First-principles data

compound; space group; functional; volume [Å³/atom]; experiment
ZrAl2Ge; I4/mmm, No. 139; r2SCAN+rVV10; 17.2; -
Al2Se; P-3m1; r2SCAN+rVV10; 19.3; -
B1 yttrium monotelluride; -; DFT-PBEsol; 28.1; volume = 28.30 Å³/atom (diffraction)
KPbIO6; P312, No. 149; hybrid DFT (HSE06); 16.9; -